Computed values

compound, symmetry, system, theory, remark, result, experiment
CdZn3Se2Te2, Pm, -3.6% biaxial strain in the (010) plane, r²SCAN, -, lowest optical phonon at the zone centre (negative if imaginary) 36.90 cm⁻¹, -
CoPt3, C2/m, +3.6% biaxial strain in the (001) plane, HSE06, without LO-TO splitting, highest zone-center phonon 204 cm-1, -
SrSi2, R-3m, -, r²SCAN, -, volume 24.2 Å³/atom, SrSi2 (P4332): volume = 23.04 Å³/atom (diffraction)
RhAgCu4, P4/mmm, -, HSE06, -, theoretical band gap 0.00 eV, -